rocksalt magnesium sulfide [Fm3̄m, no. 225], (001) in-plane biaxial strain of +1% by B3LYP → calculated smallest direct gap 5.282 eV
titanium dioxide (TiO₂) [P4₂/nmc, no. 137] by PBEsol → density ρ 4.569 g/cm3, mean distance to the closest neighbouring atom 1.893 Å, length of lattice vector a 3.368 Å, length of lattice vector c 5.117 Å, ⟨d⟩ from the Ti site to its 4 NNs 1.893 Å [experiment: TiO2 (α): density 4.14 g/cm³]
Ag₂P [P6/mmm, no. 191] by PBE+D3(BJ) → formation enthalpy 0.41 eV per atom
Ca₂OSb₂Sr₂ [Imm2, no. 44] by SevenNet-0 (machine-learned potential) → Voigt–Reuss–Hill shear modulus 16.22 GPa, E_Hill 42.66 GPa
Si₂TiV [Pmm2, no. 25], (010) in-plane biaxial strain of +2.4% by PBE → mean atomic volume 14.2 Å³ per atom
SrHgPI [Pmm2] by GW (G0W0@PBE) → calculated energy gap 1.98 eV
InB2N2Sb [Cm] by PET-MAD-S 1.6 (machine-learned potential) → mean atomic volume 16.8 Å³ per atom
MoSSe, atomically thin sheet, in-plane strain: +2%, biaxial by rSCAN → harmonic average of the effective mass of holes over crystal directions 2.170 mₑ, strain energy 11.35 meV atom⁻¹, mean in-plane 2D stress (positive = tensile) 2.949 N/m
BBaGaH₂O₃ [P6₃/m, no. 176] by PBEsol → mean atomic volume 11.9 Å³ per atom
Ge₂P₄Si [P2₁/m, no. 11] by PBE → ⟨d⟩ from the P site to its 3 NNs 2.340 Å
K2CaC2O6 [R-3m] by PBE → calculated smallest direct gap 4.352 eV
MoO₁₂W₃ [Pmm2, no. 25], ε_[010] = +1.5%, uniaxial by PBEsol → strain energy 2.124 meV atom⁻¹, uniaxial tensile stress (negative in compression) 3.272 GPa
SnSi4 [Cm], +2.4% biaxial strain in the (001) plane by HSEsol → calculated energy gap 0.63 eV
SSe₃TiV [Pm, no. 6] by PBE+D3(BJ) → magnetic moment 0.16 μB per atom
Ga₃InN₄ [Cm, no. 8] by HSE06@PBE → calculated smallest direct gap 1.931 eV [experiment: In0.25Ga0.75N (alloy, wurtzite, P63mc): band gap 2.71 eV (film, spectroscopic ellipsometry)]
As₃ClI₂Sn₆ [C2/m, no. 12] by r2SCAN → calculated energy gap 0.00 eV